{"compound": "AlInO3", "space_group": "R3c", "method": "SevenNet-0 (machine-learned potential)", "elastic constant C44 [GPa]": 71.96, "ω_max(Γ) of the simulation cell [cm-1]": 649.2, "polycrystalline Poisson's ratio ν (Hill average)": 0.284, "longitudinal acoustic velocity (polycrystalline average) [km s⁻¹]": 6.722, "transverse elastic wave velocity in the polycrystal [km s⁻¹]": 3.692, "θD from the mean sound velocity [K]": 558.5}
{"compound": "AgW2", "space_group": "Fmmm", "system": "(001) surface plane, 6.9 Å film", "method": "WC", "remark": "doubtful: it includes the strain energy of another functional's geometry", "E_surf [J/m^2]": 4.00}
{"compound": "In2TaVO8", "space_group": "Amm2", "method": "r2SCAN", "remark": "doubtful: it includes the strain energy of another functional's geometry", "formation energy from the elements [eV/atom]": -2.37}
{"compound": "2H-tin disulfide", "system": "nanosheet, 3 layers", "method": "PBE+D3(BJ)", "cleavage energy [J/m^2]": 0.33}
{"compound": "Pb6S5Se", "space_group": "C2/m", "method": "HSE06", "calculated band-gap energy [eV]": 0.97}
{"compound": "AlGaN2", "space_group": "P3m1", "system": "(11-20) surface, 4.7 Å film", "method": "PBE0@PBE", "calculated band-gap energy [eV]": 3.59}
{"compound": "TaNbC2", "space_group": "P-3m1", "method": "PBE", "unit-cell edge length a [angstrom]": 3.708, "c [angstrom]": 8.869}
{"compound": "CoMnP", "space_group": "Pnma", "system": "(010) surface plane, 3.4 Å film", "method": "PBEsol", "E_surf [J/m^2]": 2.50}
{"compound": "TaHfC2", "space_group": "R-3m", "system": "neutral Ta vacancy, 28-atom cell", "method": "r2SCAN", "average DOS within approximately ±0.4 eV of the Fermi level [states/eV per atom]": 0.202}
{"compound": "Al3Ga2As3Sb2", "space_group": "Cm", "method": "PET-OMAD-S (machine-learned potential)", "polycrystalline shear modulus in the Voigt-Reuss-Hill approximation [GPa]": 31.74, "Young's modulus E in the Hill approximation [GPa]": 80.42}
{"compound": "manganese molybdate", "space_group": "P2/c", "observed": "MnMoO4 (C2/m): volume 14.23 Å³/atom (diffraction)", "method": "LDA", "remark": "not the ground state", "atomic volume [A^3/atom]": 9.5}
{"compound": "Ta3As2P", "space_group": "Imm2", "system": "(010) surface plane, 15.2 Å film", "method": "PBEsol", "⟨dNN⟩ [angstrom]": 2.528, "film thickness (nucleus to nucleus) [angstrom]": 13.93, "separation of the closest pair of atoms [angstrom]": 2.414}
{"compound": "InSc4Gd3O12", "space_group": "P3m1", "method": "B3LYP", "net magnetic moment μ [μ_B/atom]": 1.05}
{"compound": "NbTa2Se2Te4", "space_group": "Cm", "system": "neutral antisite Nb on the Te sublattice (site 2 of 4), 27-atom cell, from the pure elements", "method": "PET-OMat-S (machine-learned potential)", "remark": "doubtful: it includes the strain energy of another functional's geometry", "E_f [eV]": 2.70}
{"compound": "ordered In0.5Sc0.5N", "space_group": "Pmmn", "method": "LDA", "calculated band-gap energy [eV]": 1.68}
{"compound": "ZnPtZr4", "space_group": "C2/m", "system": "(100) surface plane, 5.4 Å film", "method": "PBE", "remark": "doubtful: the cell's symmetry or starting geometry may have kept it from a lower structure", "work function φ [eV]": 2.83}
{"compound": "Al5CuNiPt2", "space_group": "P3m1", "system": "(11-20) surface plane, 8.1 Å film", "method": "PBEsol", "⟨dNN⟩ [angstrom]": 2.428, "film thickness (nucleus to nucleus) [angstrom]": 6.420, "separation of the closest pair of atoms [angstrom]": 2.374}
{"compound": "Nb2S5", "space_group": "C2", "method": "PET-OMat-S (machine-learned potential)", "atomic volume [A^3/atom]": 26.7}
{"compound": "VPBr", "space_group": "P63mc", "system": "Se substituting for Br, 1 in 8", "method": "LDA", "remark": "doubtful: it includes the strain energy of another functional's geometry", "substitution energy E_sub [eV]": 0.41}
{"compound": "LuYSi2O7", "space_group": "C2", "system": "neutral Si vacancy, 33-atom cell", "method": "PBEsol", "cell spin magnetic moment [Bohr magnetons]": 4, "maximum spin magnetic moment on a single atom [Bohr magnetons]": 0.868}
{"compound": "TiTaC2", "space_group": "P4/mmm", "system": "(110) surface plane, 6.6 Å film", "method": "PBE", "average DOS within approximately ±0.2 eV of the Fermi level [states/eV per atom]": 0.288}
{"compound": "Cu2Na2TeO6", "space_group": "C2/m", "system": "neutral Cu vacancy, 33-atom cell", "method": "PBE", "calculated largest spacing between adjacent energy levels near the Fermi level [eV]": 0.684, "calculated E_LUMO − E_HOMO [eV]": 0.000}
{"compound": "ordered In0.25Ga0.75Se", "space_group": "P3m1", "system": "neutral antisite Ga on the Se sublattice (site 3 of 4), 32-atom cell, from the pure elements", "method": "optB88-vdW", "remark": "doubtful: it includes the strain energy of another functional's geometry", "E_f [eV]": 2.65}
{"compound": "ordered Al0.25Ga0.75H3", "space_group": "R-3m", "method": "PBE", "remark": "doubtful", "atomic volume [A^3/atom]": 12.4}
{"compound": "ordered Ga0.375Al0.625Sb", "space_group": "Cm", "system": "neutral Al vacancy (site 3 of 4), 32-atom cell", "method": "r2SCAN", "average displacement of first-nearest-neighbor atoms away from the defect site [angstrom]": -0.177, "largest displacement magnitude among host-lattice atoms [angstrom]": 0.225}
{"compound": "ordered Hf0.5Ti0.5O2", "space_group": "C2/m", "system": "neutral Hf vacancy, 36-atom cell", "method": "PBEsol", "cell spin magnetic moment [Bohr magnetons]": 4, "maximum spin magnetic moment on a single atom [Bohr magnetons]": 0.928}
{"compound": "GaIn2Sb3", "space_group": "I-4m2", "system": "(100) surface plane, 4.5 Å film", "method": "LDA", "remark": "doubtful: it includes the strain energy of another functional's geometry", "E_surf [J/m^2]": 0.51}
{"compound": "scandium nitride", "system": "thin (001)-oriented layer, about 14 Å thick", "method": "PBEsol", "work function φ [eV]": 3.71}
{"compound": "ordered W0.25Mo0.75Te2", "space_group": "P-6m2", "system": "neutral Te vacancy (site 4 of 4), 36-atom cell, from the pure elements", "method": "PET-OMat-S (machine-learned potential)", "remark": "doubtful: it includes the strain energy of another functional's geometry", "E_f [eV]": 2.69}
{"compound": "CdZn7S8", "space_group": "P3m1", "system": "Li substituting for Cd, 1 in 4", "method": "LDA", "remark": "doubtful: the moment doesn't fit the electron count, so bands are partly filled on this k-mesh", "calculated largest spacing between adjacent energy levels near the Fermi level [eV]": 1.909, "calculated E_LUMO − E_HOMO [eV]": 0.000}
{"compound": "arsenic triselenide", "space_group": "C2/m", "system": "nanosheet, 1 layer", "method": "MACE-MPA-0+D3(BJ) (machine-learned potential)", "cleavage energy [J/m^2]": 0.36}
{"compound": "α-titanium", "space_group": "P6_3/mmc", "observed": "a = 2.95, c = 4.67 Å (hcp)", "method": "PBE", "unit-cell edge length a [angstrom]": 2.939, "c [angstrom]": 4.650}